Simulation summary

| Crystal | Symmetry | System | Functional | Remark | Result | experimental value |
|---|---|---|---|---|---|---|
| tin lead germanide SnPbGe<sub>2</sub> | R3m | (11-20)-oriented surface, 4.5 Å thin film | PET-OMAD-S (machine-learned potential) | - | surface formation energy 0.60 J m⁻² | - |
| cadmium zinc telluride CdZnTe<sub>2</sub> | P3m1 | (11-20)-oriented surface, 6.8 Å thin film | HSE06@PBE | - | electron affinity (EA) 3.37 eV | - |
| cobalt germanide CoGe<sub>2</sub> | P-3m1 | (10-10)-oriented surface, 7.9 Å thin film | GGA-PBE | doubtful | maximum atom-resolved spin moment 0.605 Bohr magnetons | - |
| Li-Ag-Sn compound Li<sub>2</sub>AgSn | F-43m | (110)-oriented surface, 7.0 Å thin film | r2SCAN+rVV10 | - | DOS within ~0.2 eV of E<sub>F</sub> 0.429 states/eV per atom | - |
| sodium indium oxide NaInO<sub>2</sub> | R-3m | (10-10)-oriented surface, 3.8 Å thin film | GGA-PBE | - | mean nearest-neighbour (NN) spacing 2.165 angstrom; separation of the film's two opposite outermost atomic planes 4.045 angstrom; min. internuclear distance 2.034 angstrom | - |
| GaAlO3 | - | (100) film, about 12 Å thick (on the ordered crystal's own axes) | r2SCAN+D3(BJ) | - | ionization potential 7.14 eV | - |
| PbSnCdCl6 | P312, No. 149 | - | GGA-PBEsol | - | volume 27.9 Å³ per atom | - |
| zirconium tin sulfide ZrSnS<sub>4</sub> | P2/m | - | HSE | - | calculated minimum direct energy gap 1.295 eV | - |
| lead germanide PbGe | F-43m | - | RPBE | - | DOS within ~0.4 eV of E<sub>F</sub> 0.158 states/eV per atom | - |
| calcium zirconium oxide CaZrO<sub>3</sub> | P3m1 | - | rigid-ion Morse (force field) | - | volume 12.9 Å³ per atom | CaZrO3 (Pm-3m): volume = 12.99 Å³/atom (diffraction) |
| SbGaSe<sub>2</sub>Te | C2/m | ultrathin sheet, 1-layer | DFT-LDA | - | work function φ 5.54 eV | - |
| platinum palladium telluride PtPdTe<sub>4</sub> | P2<sub>1</sub>/c | - | rev-vdW-DF2 | - | unit-cell edge length a 6.671 angstrom; lattice parameter b 6.657 angstrom; lattice parameter c 6.641 angstrom | - |
| NbNiSi | P42/mmc | - | MACE-MPA-0 (machine-learned potential) | - | E<sub>f</sub> -0.08 eV atom⁻¹ | - |
| SnSb<sub>2</sub>S<sub>2</sub>Te<sub>2</sub> | - | neutral S on the Te site (STe) (next to 3 Sb) in a sheet, in-plane strain ε<sub>xx</sub> = ε<sub>yy</sub> = -0.5%, 28 atoms per cell | r²SCAN | doubtful | electron affinity (EA) 4.27 eV | - |
| skippenite (Bi2Se2Te) | R-3m | sheet, 2 layers | HSE06@PBE | - | calculated minimum direct energy gap 1.159 eV | bulk Bi2Se2Te (alloy, R-3m): band gap = 0.25 eV (ARPES at 10-80 K) |
| InCuSSe | Cc | (010)-oriented surface, 4.1 Å thin film | MACE-MPA-0+D3(BJ) (machine-learned potential) | - | surface formation energy 0.54 J m⁻² | - |
| BiCa<sub>8</sub>Sb<sub>3</sub>O<sub>2</sub> | Amm2 | - | r²SCAN | - | Bi–neighbour distance averaged over the 9 closest atoms 3.323 angstrom | - |
| hafnium carbide Hf<sub>8</sub>C<sub>5</sub> | R-3m | - | GGA-PBE | - | unit-cell edge length a 6.571 angstrom; lattice parameter c 16.02 angstrom | - |
| Si<sub>3</sub>CGe<sub>2</sub> | P3m1 | N substitutional on C (NC), biaxially strained by +2.25% in the ordered crystal's own (0001) plane, 1 out of 4 | PET-OMAD-S (machine-learned potential) | - | substitutional energy -1.79 eV | - |
| A15 HgTi<sub>3</sub> | - | - | r²SCAN | - | DOS within ~0.4 eV of E<sub>F</sub> 0.976 states/eV per atom | - |
| WCo3 | Pm-3m | (111) surface, 6.2 Å film | SevenNet-0 (machine-learned potential) | - | surface formation energy 2.81 J m⁻² | - |
| tungsten aluminum gallium boride W<sub>2</sub>AlGaB<sub>2</sub> | C2 | - | r2SCAN+SOC | - | DOS within ~0.4 eV of E<sub>F</sub> 0.193 states/eV per atom | - |
| manganese iron phosphide MnFeP<sub>2</sub> | Pmn2<sub>1</sub> | (010)-oriented surface, 15.5 Å thin film | GGA-PBEsol | - | work function φ 4.93 eV | - |
| TiO2(B) | C2/m | (100) surface, 11.6 Å film | r²SCAN | - | mean nearest-neighbour (NN) spacing 1.849 angstrom; separation of the film's two opposite outermost atomic planes 11.46 angstrom; min. internuclear distance 1.731 angstrom | - |